DFT-r2SCAN predicts that the (110) Ca3 Cu1 N2 O1 surface (space group P4/mmm) (4.9 Å film) has a calculated electronic band gap of 0.00 eV.
DFT-HSE06 gives the (010) Cu5 P2 surface (space group Ibam) (11.1 Å film) a calculated electronic band gap of 0.00 eV.
HISS gives the (10-10) surface of CsInBr3 (space group R-3) (9.4 Å film) a calculated electronic band gap of 2.19 eV.
DFT-PBEsol predicts that ordered Ba0.5Sr0.5NiZnGe2 (space group C222) has a calculated electronic band gap of 0.00 eV.
DFT-PBEsol gives the (11-20) Ag1 Cu6 surface (space group R-3) (10.2 Å film) a calculated electronic band gap of 0.00 eV.
rVV10 gives a 2D slab of CdI2-type cobalt(II) bromide (1 layer) a calculated electronic band gap of 0.42 eV. Experimentally, CoBr2 (P-3m1) has a band gap of 3.0 eV (film, 1 layer, scanning tunnelling spectroscopy).
DFT (LDA) gives a (0001) slab of chrome carbide (Cr3C2) (space group R-3c) (4.5 Å film) a calculated electronic band gap of 0.00 eV. When bulk Cr3C2 (Pnma) is measured, the band gap is 0 eV (metallic, no gap).
DFT (LDA) predicts that the (110) Ir5 Sc4 Ti1 surface (space group P4/mmm) (6.5 Å film) has a calculated electronic band gap of 0.00 eV.
DFT-HSE06 gives CdInSbSe (space group R3m) a calculated electronic band gap of 0.40 eV.
DFT-HSE06 predicts that the (10-10) surface of LaPdHg (space group P-62m) (20.0 Å film) has a calculated electronic band gap of 0.00 eV.
DFT-HSE06 predicts that the (100) Al1 C1 Co2 Y1 surface (space group Cmcm) (3.8 Å film) has a calculated electronic band gap of 0.00 eV.
DFT-HSE06 predicts that Cu1 Ge2 Hg2 Na3 S8 (space group C2) has a calculated electronic band gap of 1.72 eV.
evGW0@r2SCAN predicts that a 2D slab of magnesium iodide (MgI2) (space group P3m1) (2 layers) has a calculated electronic band gap of 6.13 eV.
DFT-HSE06 gives Ni4Zn (space group I4/m) a calculated electronic band gap of 0.00 eV.
HSE06+D3(BJ) predicts that a 2D slab of Ag1 F12 Nb2 (space group P-1) (1 layer) has a calculated electronic band gap of 0.00 eV.
DFT-HSE06 predicts that ordered Mg0.25Cd0.75S (space group P-43m) has a calculated electronic band gap of 2.65 eV.